We ran r²SCAN on TiNbGe in P-62m and found that its density of states within about 0.2 eV of the Fermi level is 0.680 states/eV per atom.
When orthorhombic GePt (+3% biaxial (001) strain at constant perpendicular cell length) is calculated with r²SCAN, the density of states within about 0.2 eV of the Fermi level is 0.247 states/eV per atom, the energy relative to the unstrained cell is 30.02 meV/atom and the mean in-plane stress, positive in tension is 8.920 GPa.
We ran WC on AlCoCuTi in Pmm2, #25 and found that its density of states within about 0.2 eV of the Fermi level is 0.742 states/eV per atom and its mean Fermi velocity is 3.174 10⁵ m/s.
When epsilon-Mn4N (pressurized to 12 GPa) is calculated with GGA-PBEsol, the density of states within about 0.2 eV of the Fermi level is 0.900 states/eV per atom, the spin polarisation near the Fermi level is 60.33 % and the largest spin moment on one atom is 2.859 μB. In experiments on Mn4N (Pm-3m) at ambient pressure, the ordered moment is 0.9 μB (for Mn, face-centre site).
When BaCaCuIn in R3m, #160 is calculated with GGA-PBEsol, the density of states within about 0.2 eV of the Fermi level is 0.701 states/eV per atom, the mean Fermi velocity is 3.419 10⁵ m/s, the shear modulus (Hill average) is 10.24 GPa, the Young's modulus (Hill average) is 26.14 GPa, the elastic constant C11 is 54.30 GPa and the elastic constant C12 is 22.45 GPa.
When Si2TiV2Zr in P4mm, #99 (lattice parameters set to ZrTiTa2Si2 values) is calculated with HSE, the density of states within about 0.2 eV of the Fermi level is 0.422 states/eV per atom.
We ran r²SCAN+rVV10 on ZrCo2P2 in P-3m1 (at 4.5 GPa) and found that its density of states within about 0.2 eV of the Fermi level is 0.788 states/eV per atom.
We ran HSE on MoV4 in R-3m, #166 and found that its density of states within about 0.2 eV of the Fermi level is 1.004 states/eV per atom.
When Nb3CrC4 in Pm-3m (-2% biaxial strain in the (001) plane) is calculated with AM05, the density of states within about 0.2 eV of the Fermi level is 0.396 states/eV per atom, the spin polarisation near the Fermi level is 10.99 %, the largest spin moment on one atom is 1.929 μB, the energy relative to the unstrained cell is 22.09 meV/atom and the mean in-plane stress, positive in tension is -17.11 GPa.
We ran LAK on IrPdCuAl in F-43m (-0.5% uniaxial strain along [110]) and found that its density of states within about 0.2 eV of the Fermi level is 0.353 states/eV per atom and its mean Fermi velocity is 5.829 10⁵ m/s.
When GeSi3TaTi in C2, #5 is calculated with r²SCAN, the density of states within about 0.2 eV of the Fermi level is 0.246 states/eV per atom, the Drude plasma energy (mean over directions) is 4.308 eV and the resistivity times mean free path, ρλ (mean over directions) is 21.17 10⁻¹⁶ Ω m².
We ran HSE on AgPdSc in I4mm, #107 (lattice parameters set to ScAuAg values) and found that its density of states within about 0.2 eV of the Fermi level is 0.501 states/eV per atom and its mean Fermi velocity is 5.253 10⁵ m/s.
We ran TM on CuInNi in Imma, #74 and found that its density of states within about 0.2 eV of the Fermi level is 0.434 states/eV per atom.
When Cu2MnSnS4 in I-4 is calculated with optB86b-vdW (remark: not the ground state), the density of states within about 0.2 eV of the Fermi level is 0.117 states/eV per atom, the spin polarisation near the Fermi level is -7.38 % and the largest spin moment on one atom is 4.027 μB. Experimentally, Cu2MnSnS4 (I-42m) has an ordered moment of 4.28 μB (single crystal, for Mn, 2 K, single-crystal neutron diffraction).
When In5N4 in R-3m, #166 (lattice parameters set to Sc5N4 values) is calculated with HSE06+D3(BJ), the density of states within about 0.2 eV of the Fermi level is 0.063 states/eV per atom.
When Zn2C in P-3m1 is calculated with HSE, the density of states within about 0.2 eV of the Fermi level is 0.226 states/eV per atom and the mean Fermi velocity is 7.580 10⁵ m/s.
When Cd2GeSc in P4/mmm, #123 (lattice parameters set to Mg2ScGe values) is calculated with MS0, the density of states within about 0.2 eV of the Fermi level is 0.348 states/eV per atom.
We ran MGGAC on AuCu2SbS4 in I-42m (-1% uniaxial strain along [001]) and found that its density of states within about 0.2 eV of the Fermi level is 0.033 states/eV per atom.
When PdCu2In in P4/mmm is calculated with PBEsol+SOC, the density of states within about 0.2 eV of the Fermi level is 0.397 states/eV per atom.
When LaO4Sr in Cm, #8 (biaxially strained by +0.75% in the (100) plane) is calculated with HSE, the density of states within about 0.2 eV of the Fermi level is 0.442 states/eV per atom.
When ScZr3 in Pmm2 is calculated with rev-vdW-DF2 (remark: doubtful: the average over energy may be far from the value at the Fermi level itself, and can even change the other way), the density of states within about 0.2 eV of the Fermi level is 0.940 states/eV per atom and the mean Fermi velocity is 2.520 10⁵ m/s.
We ran AM05 on Ag3BiSe4 in P-43m and found that its density of states within about 0.2 eV of the Fermi level is 0.688 states/eV per atom, its shear modulus (Hill average) is 6.56 GPa, its Young's modulus (Hill average) is 18.84 GPa, its elastic constant C11 is 54.11 GPa, its elastic constant C12 is 47.54 GPa and its elastic constant C44 is 10.38 GPa.
We ran GGA-PBEsol on InNb3 in P63/mmc, #194 and found that its density of states within about 0.2 eV of the Fermi level is 1.330 states/eV per atom.
When Ca3Cd in Pm-3m, #221 is calculated with r²SCAN-L, the density of states within about 0.2 eV of the Fermi level is 1.132 states/eV per atom.